First-principles data

DFT-PBEsol run on ordered SnS₀.₇₅Se₀.₂₅ [Cmmm] finished: V/N = 24.3 Å3/atom
revPBE+D3 run on sulphur [P3₂21] finished: V/N = 24.1 Å3/atom; vs experiment: S (Fddd): volume = 25.76 Å³/atom (298 K, diffraction)
DFT (LDA) run on HfZr₂CN₂ [C2], C2 chemical order, 50% hetero-pairs (remark: doubtful: it includes the strain energy of another functional's geometry) finished: formation energy = -1.99 eV per atom
DFT-PBEsol run on LiMoSO [R3m], under 15 GPa finished: V/N = 10.5 Å3/atom
DFT-PBE run on ZrW₅N₆ (zirconium tungsten nitride) [P3̄1m] finished: V/N = 10.5 Å3/atom
DFT-PBEsol run on ordered Mg₀.₅Zn₀.₅Se [P3m1] finished: V/N = 24.8 Å3/atom
GFN1-xTB (tight binding) run on Ti₅C₂N₃ [R3̄m], (0001)-plane biaxial strain: -3%, cell clamped out of plane finished: strain energy E_s = 30.79 meV/atom, average in-plane stress (tensile positive) = -19.65 GPa
hybrid DFT (HSE06) run on LaYSc₂O₆ (lanthanum yttrium scandium oxide) [Cm], +2.25% [100] uniaxial strain, lateral dimensions fixed finished: computed band gap E_g = 4.79 eV
DFT-PBE run on B27 titanium monosilicide, [100], [010] shear strain component = +2.4% finished: average distance from each atom to its closest neighbor = 2.475 Å, shortest Si–neighbor distance in the first coordination shell = 2.398 Å, maximum first-shell bond length around silicon = 2.768 Å
PBE+D3(BJ) run on CuInNF [R3m] finished: formation energy = -0.30 eV per atom
DFT-PBE run on CdZn2Te3 [C2221] finished: V/N = 31.6 Å3/atom
PBE+D3 run on In₄Ga₃As₇ (indium gallium arsenide) [R3m] (remark: doubtful: it includes the strain energy of another functional's geometry) finished: formation energy = -0.29 eV per atom
PET-OMat-S+D3(BJ) (machine-learned potential) run on A-lanthana, under biaxial strain of +3% in the (0001) plane (remark: without LO-TO splitting) finished: highest Γ-point phonon frequency = 432 cm-1; vs experiment: unstrained La2O3 (P-3m1): highest zone-centre phonon = 408 cm⁻¹ (single crystal, Raman spectroscopy)
DFT-PBE run on ZrNb5N6 [R32], at 3 GPa finished: density of electronic states g(E) within roughly 0.4 eV on either side of the Fermi level = 0.290 states/eV per atom
DFT-PBEsol run on MnPTe₃, free-standing 2D crystal, both in-plane lattice constants changed by +1.5% finished: density of electronic states g(E) within roughly 0.2 eV on either side of the Fermi level = 0.758 states/eV per atom, degree of spin polarisation around E_F = -44.12 %, maximum atom-resolved spin moment = 1.719 μB
LAK run on SrBiSe₂F, free-standing 2D crystal, in the SrBiS₂F lattice finished: hole effective mass (harmonic mean over directions) = 0.149 m0
DFT (LDA) run on La2GaAlO6 [C2/m], +0.5% biaxial strain in the (001) plane finished: cell parameter a = 9.339 Å, unit-cell edge length b = 5.386 Å, c-axis lattice parameter = 5.405 Å, density ρ = 7.080 g/cm³, average distance from each atom to its closest neighbor = 1.996 Å, shortest Al–neighbor distance in the first coordination shell = 1.888 Å
PBE0@PBE run on PbSn₅O₆ (lead tin oxide) [P4mm], under biaxial strain of +3% in the (001) plane finished: computed band gap E_g = 1.76 eV
PBE+D3(BJ) run on ordered Sb₂S₁.₅Te₁.₅ [C2/m] finished: shortest S–neighbor distance in the first coordination shell = 2.598 Å, maximum first-shell bond length around sulfur = 3.100 Å
PET-OMat-S (machine-learned potential) run on Cu₄GaVO₈ (copper gallium vanadium oxide) [I4̄m2] finished: bulk modulus B_0 = 80 GPa
DFT-PBE run on B1 rubidium fluoride, under biaxial strain of -1% in the (110) plane finished: V/N = 23.4 Å3/atom; vs experiment: unstrained RbF (Fm-3m): volume = 22.43 Å³/atom (diffraction)
DFT-PBEsol run on V₄Co₄N (vanadium cobalt nitride) [Imm2] finished: total magnetic moment per atom = 0.12 Bohr magnetons per atom
r2SCAN+rVV10 run on alpha-LiMgP finished: electron effective mass = 0.31 m0
DFT-PBE run on KBS2 [R3m] finished: density ρ = 2.320 g/cm³, average distance from each atom to its closest neighbor = 2.133 Å, cell parameter a = 3.486 Å, c-axis lattice parameter = 23.27 Å, average distance from the K site to its 4 nearest neighbors = 2.930 Å
DFT-PBE run on nickel germanide [Pm3̄m] finished: cell parameter a = 2.977 Å, density ρ = 8.265 g/cm³, average distance from each atom to its closest neighbor = 2.578 Å, shortest Ni–X distance (X any atom) = 2.578 Å
DFT-PBEsol run on CdMnTe₂ (cadmium manganese telluride) [I4̄2d], under 1.5 GPa finished: maximum atom-resolved spin moment = 4.197 μB, enthalpy with the P3m1 phase taken as zero = -12.85 meV/atom
GFN1-xTB (tight binding) run on ordered Ge₀.₁₂₅Si₀.₈₇₅ [R3], under biaxial strain of +2.4% in the (0001) plane finished: V/N = 21.2 Å3/atom
PET-OMat-S (machine-learned potential) run on V₂Ir₃Cu₃ intermetallic [P4̄m2] finished: formation energy = -0.13 eV per atom
DFT-PBEsol run on Ag₇Cd intermetallic [Cmmm], under biaxial strain of -1% in the (010) plane finished: V/N = 16.9 Å3/atom
AM05 run on tricalcium tungstate [R3̄], under 4 GPa finished: computed E_g (direct) = 3.425 eV
GLLB-SC run on ordered AlSe₀.₅S₀.₅, free-standing 2D crystal finished: computed band gap E_g = 3.59 eV
DFT (LDA) run on Co₃Au₃Sn₂ intermetallic [R3m] finished: formation energy = 0.14 eV per atom